Crystal & Space group & Case & Method & Result & lab value \\
\hline
bcc SF6 & Im-3m & at 8 GPa & r2SCAN+D3(BJ) & computed smallest direct gap 7.597 eV & - \\
NaLiAg2HfS4 & No. 111 & (001) in-plane biaxial strain of -2% & DSH & computed smallest direct gap 4.547 eV & - \\
MoTe2 & No. 187 & - & HSE06 hybrid DFT & computed smallest direct gap 1.504 eV & MoTe2 (P63/mmc): smallest direct gap 1.06 eV (spectroscopic ellipsometry) \\
Al2PSb & No. 160 & uniaxial [0001] strain of +2.25%, laterally clamped & HSE06 hybrid DFT & computed smallest direct gap 1.179 eV; strain energy 5.429 meV per atom; uniaxial stress (tension positive) 3.091 GPa & - \\
BaPbF6 & No. 166 & at the lattice parameters of BaSnF6 & DD-r2SCANH & computed smallest direct gap 8.156 eV & - \\
W2Se3Te & No. 156 & (0001) in-plane biaxial strain of +3% & M06-SX & computed smallest direct gap 1.177 eV & - \\
CaCu2SiSe4 & No. 121 & - & DFT-LDA & computed smallest direct gap 1.266 eV & - \\
KNa2P & No. 59 & under biaxial strain of +1.5% in the (001) plane, other dimensions fixed & RS-DDH & computed smallest direct gap 1.028 eV & - \\
SrHOBr & No. 186 & - & HSE06 hybrid DFT & computed smallest direct gap 5.709 eV & - \\
AgLi2LaP2 & No. 164 & uniaxial [0001] strain of +3%, laterally clamped & GW (G0W0@r2SCAN) & computed smallest direct gap 0.735 eV & - \\
CdHfN2 & R-3m & -1.6% biaxial strain in the (0001) plane & HSE06 hybrid DFT & computed smallest direct gap 3.291 eV; strain energy 10.20 meV per atom; mean in-plane stress (negative in compression) -8.044 GPa & - \\
Sr2Pb4Te5S & No. 12 & - & HSE06 hybrid DFT & computed smallest direct gap 1.773 eV & - \\
CSi11 & No. 115 & - & HSE06 hybrid DFT & computed smallest direct gap 0.441 eV & - \\
In4GaSb5 & Imm2 & - & HSE12s & computed smallest direct gap 0.375 eV & Ga0.2In0.8Sb (alloy, F-43m): band gap 0.23 eV (polycrystal, 300 K, electrical and optical) \\
Cs2Al2P2S & No. 12 & (001) in-plane biaxial strain of +2% & SCAN & computed smallest direct gap 2.364 eV & - \\
InAl3Ga2N6 & No. 8 & (001) in-plane biaxial strain of +3% & r2SCAN meta-GGA & computed smallest direct gap 2.496 eV & - \\